DFT results

Calculations on Ru11Rh [Amm2] (-1.2% biaxial strain in the (010) plane) with GGA-PBEsol yield a volume of 13.1 A^3/atom. Calculations on orthorhombic Br1 S1 Sb1 [Pnma] (-1.2% biaxial strain in the (100) plane) with PBE+D3(BJ) yield an electron band mass of 0.37 m_0. As measured, Fe (Im-3m) has a C12 of 141 GPa (α, single crystal), a C44 of 116.5 GPa (bcc, single crystal, 298 K) and an ordered moment of 2.2 μB (bcc, for Fe, 0 K, neutron diffraction). Calculations on alpha-Fe with LDA yield a stiffness matrix element C12 of 192.1 GPa, a stiffness matrix element C44 of 131.2 GPa and a highest spin moment of any atom of 2.203 Bohr magnetons. With HSE06@PBE, we obtain for orthorhombic magnesium zinc oxide Mg5ZnO6 [Cmmm] (at 2.5 GPa) a computed minimum direct energy gap of 5.756 eV. With PBE+D3(BJ), we obtain for WMo3Se8 [Pmm2] a distance from tungsten to the furthest atom in its first coordination sphere of 2.532 angstrom. With GGA-PBE, we obtain for SnGeSe2 [R-3m] (+1.5% biaxial strain in the (11-20) plane) a strain component in the direction normal to (11-20) of -0.920 %. Experiment gives BaTiO3 (P4mm) a volume of 12.81 Å³/atom (298 K, diffraction). With revPBE, we obtain for tetragonal BaTiO3 [P4mm] a volume of 13.9 A^3/atom. With WC, we obtain for a 2D sheet of cobalt nickel oxide CoNiO4 (+2% uniaxial strain along a shortest lattice vector) a density of states within about 0.2 eV of the Fermi energy of 0.453 states/eV per atom, a DOS spin polarization near EF of -89.56 %, a highest spin moment of any atom of 0.761 Bohr magnetons, an E_strained − E_unstrained of 3.788 meV atom⁻¹ and a uniaxial membrane stress (negative in compression) of 2.583 N/m. When PbTe (Fm-3m) is measured, the shear modulus is 21.1 GPa (rock salt, ultrasonic sound velocity), the Young's modulus is 58 GPa, the C11 is 108 GPa (NaCl structure, single crystal, 298 K, ultrasonic), the C12 is 7.64 GPa (altaite, 298 K) and the C44 is 13.22 GPa (rock salt, 300 K). Calculations on rocksalt PbTe [Fm-3m] with r²SCAN yield a VRH shear modulus G of 26.28 GPa, an E_Hill of 65.25 GPa, a stiffness matrix element C11 of 114.1 GPa, a stiffness matrix element C12 of 6.03 GPa and a stiffness matrix element C44 of 15.48 GPa. As measured, InN (P63mc) has a = 3.538, c = 5.703 Å (wurtzite) and a density of 6.88 g/cm³. Calculations on wurtzite InN with GGA-PBE yield a cell length a of 3.583 angstrom, a lattice parameter c of 5.793 angstrom, a volumetric mass density of 6.643 g/cm3 and a mean nearest-neighbour distance of 2.185 angstrom. Calculations on monoclinic Al2 B3 Ga1 N6 [Cm] with GGA-PBEsol yield an orientationally averaged effective hole mass (harmonic average) of 0.798 m_0. Calculations on Bi4SSeTe4 [C2/m] (at 2 GPa) with PBE+D3(BJ) yield a distance from sulfur to the furthest atom in its first coordination sphere of 2.986 angstrom and a volume change of -4.446 %. With GGA-PBE, we obtain for monoclinic Ge1 Si1 W1 [Cm] (+1.6% uniaxial strain along [001], other dimensions held) a density of states within about 0.4 eV of the Fermi energy of 0.207 states/eV per atom. Calculations on rhombohedral ordered InAs0.5Sb0.5 [R3m] with PET-MAD-S 1.6 (machine-learned potential) yield a volume of 31.6 A^3/atom. Calculations on hexagonal ordered Ge0.25Si0.75 [P-6m2] (+0.75% biaxial strain in the (11-20) plane) with PET-OMAD-S (machine-learned potential) yield a volume of 20.8 A^3/atom. With LDA, we obtain for tetragonal ordered Ge0.125Si0.875 [I-42m] (-0.5% biaxial strain in the (001) plane) a computed band gap Eg of 0.36 eV.